[r2SCAN+rVV10] ZnSb₂O₄ (zinc antimonite) [Pbcn]: volume = 15.2 Å³/atom [lab value: ZnSb2O4 (P42/mbc): volume = 15.28 Å³/atom (diffraction)]
[r2SCAN+rVV10] GaAl₃Ge₄As₄O₂₄ (110) surface [Pmm2]: semilocal electron affinity = 6.07 eV, semilocal ionisation energy = 8.61 eV
[PET-MAD corrected by r2SCAN, by classical dynamics at 300 K] Zr2GeSiSe2 [P-4m2], temperature: 1200: linear thermal expansion at 300 K in dynamics under a potential corrected by DFT = 10.9 10⁻⁶/K
[DFT-r2SCAN] CsCuThSe₂S (010) surface [Cmcm]: ionization potential = 2.76 eV